DFT results

Crystal  Symmetry  observed  Theory  Result
Ca3GeSe4  Pmn21, No. 31  -  r2SCAN+rVV10  density-of-states mass of the electrons 0.39 mₑ; electron mass in the lightest direction 0.18 mₑ; electron mass in the heaviest direction 1.04 mₑ; electrons' distance to the next band at their edge 0.24 eV; density-of-states mass of the holes 0.25 mₑ; hole mass in the lightest direction 0.22 mₑ
Zn2SeCl2  C2, No. 5  -  r2SCAN+rVV10  density-of-states mass of the electrons 0.31 mₑ; electron mass in the lightest direction 0.27 mₑ; electron mass in the heaviest direction 0.47 mₑ; electrons' distance to the next band at their edge 1.11 eV; density-of-states mass of the holes 5.81 mₑ; hole mass in the lightest direction 0.58 mₑ
RbNbS3  Cmc21  -  r2SCAN+rVV10  density-of-states mass of the electrons 1.22 mₑ; electron mass in the lightest direction 0.67 mₑ; electron mass in the heaviest direction 4.12 mₑ; electrons' distance to the next band at their edge 1.11 eV; density-of-states mass of the holes 1.81 mₑ; hole mass in the lightest direction 1.16 mₑ
beta-antimony dioxide  -  -  r2SCAN  density-of-states mass of the electrons 1.62 mₑ; electron mass in the lightest direction 0.49 mₑ; electron mass in the heaviest direction 4.10 mₑ; electrons' distance to the next band at their edge 1.33 eV; density-of-states mass of the holes 3.72 mₑ; hole mass in the lightest direction 0.82 mₑ
Mg2RuH6  Fm-3m, No. 225  -  r2SCAN  density-of-states mass of the electrons 2.36 mₑ; electron mass in the lightest direction 0.69 mₑ; electron mass in the heaviest direction 0.69 mₑ; electrons' distance to the next band at their edge 2.45 eV; density-of-states mass of the holes 37.38 mₑ; hole mass in the lightest direction 8.69 mₑ
copper monoiodide-IV  -  CuI (F-43m): electron mass = 0.3 m_e (quoted handbook value)  r2SCAN+D4  density-of-states mass of the electrons 0.25 mₑ; electrons' least distance to the next band, among the states near their edge 1.24 eV; electron mass in the lightest direction 0.20 mₑ; electron mass in the heaviest direction 0.30 mₑ; electrons' distance to the next band at their edge 1.34 eV; density-of-states mass of the holes 3.31 mₑ
ScSI  Pmmn, No. 59  -  r2SCAN+D4  density-of-states mass of the electrons 5.69 mₑ; electrons' least distance to the next band, among the states near their edge 0.00 eV; electron mass in the lightest direction 0.85 mₑ; electron mass in the heaviest direction 6.18 mₑ; electrons' distance to the next band at their edge 0.61 eV; density-of-states mass of the holes 0.66 mₑ
Mn2SnS4  Cmmm, No. 65  -  r2SCAN  density-of-states mass of the electrons 0.53 mₑ; electron mass in the lightest direction 0.38 mₑ; electron mass in the heaviest direction 0.60 mₑ; electrons' distance to the next band at their edge 1.75 eV; density-of-states mass of the holes 0.95 mₑ; hole mass in the lightest direction 0.35 mₑ